r²SCAN predicts that Ga8NAs4Sb3 (R3m) has a calculated band gap Eg of 0.00 eV.
HSE06 predicts that Ac2HfN2S2 (I4/mmm) has a calculated band gap Eg of 1.98 eV.
rVV10 gives HfBi (P6_3/mmc) a calculated band gap Eg of 0.00 eV.
r²SCAN gives Cd4S2SeTe (P-4m2) a calculated band gap Eg of 0.93 eV.
GW (G0W0@r2SCAN) predicts that cubic SrTiO3 (Pm-3m) (+2.4% (111) biaxial strain, out-of-plane dimension fixed) has a calculated band gap Eg of 3.25 eV. As measured, SrTiO3 (Pm-3m) has a band gap of 3.26 eV (an indirect gap, at a low temperature, by optical absorption, on a single crystal).
LDA (VWN) predicts that Mg4Pt3In (P4/mmm) has a calculated band gap Eg of 0.00 eV.
GGA-PBEsol predicts that Ti5Al2C3 MAX phase (uniaxial ε_[11-20] = +2%, ε⊥ = 0) has a calculated band gap Eg of 0.00 eV.
HSE06+D3 predicts that ZrSnS2Se2 (P-3m1) has a calculated band gap Eg of 1.37 eV.
WC predicts that K2SrPbSi2O7 (P3) (at the lattice parameters of K2SrPbGe2O7) has a calculated band gap Eg of 3.22 eV.
HSE06 predicts that monoclinic fergusonite LuNbO4 has a calculated band gap Eg of 5.30 eV.
GW (G0W0@r2SCAN) gives BeHg3S4 (P-43m) a calculated band gap Eg of 1.25 eV.
HSE06 gives ZrO2 (P4_2/nmc) (shear strain of +1.5% between the [100] and [001] directions) a calculated band gap Eg of 5.74 eV. In experiments on unstrained ZrO2 (tetragonal, P42/nmc), the band gap is 5.8 eV.
LAK predicts that Sn5S2SeTe2 (I4mm) (on the lattice of Ge5S2SeTe2) has a calculated band gap Eg of 0.00 eV.
GGA-PBEsol gives W2CoPtNi2 (P4mm) a calculated band gap Eg of 0.00 eV.
PBE0-1/3 gives Al4B3Sb7 (Imm2) a calculated band gap Eg of 1.97 eV.
r²SCAN predicts that CaAgSb (Pnma) (biaxial ε∥ = +1%, (001) plane) has a calculated band gap Eg of 0.15 eV.